First-principles data

crystal, symmetry, case, method, result, observed
PbIn26N27, "F-43m, cubic", -, r²SCANh, net moment 0.0 μB per atom, -
Ti3Zn2In2, "Cmmm, orthorhombic", -, r²SCAN, energy of formation -0.2 eV per atom, -
BiSb3Te6, R-3m, -, evGW0 from r²SCAN, least direct gap by evGW0 0.58 eV, "BiSb3Te6 (alloy, R-3m): band gap = 0.17 eV (FTIR absorption edge)"
Lu3Co2Si3, "Cmcm, orthorhombic", -, r²SCAN, net moment 0.0 μB per atom, -
Li2Mg7, Immm, no spin, r²SCAN+rVV10, density 1.56 g/cm³; cohesive energy 1.78 eV/atom; states at Fermi level 0.381 per eV per atom, -
CuZnAuSiTeSe2S, "P21, monoclinic", -, r²SCAN, volume 23 Å³ per atom, -
Fe2VSe3, "P21/m, monoclinic", "scheme: MBD-FI, parts: layers", HSE06+TS (on r²SCAN+rVV10's structures), exfoliation energy in HSE06+TS 34.61 meV/Å², -
YBi12O20, "I23, cubic", (1 1 0) surface plane, r²SCAN, surface energy 0.4 J/m², -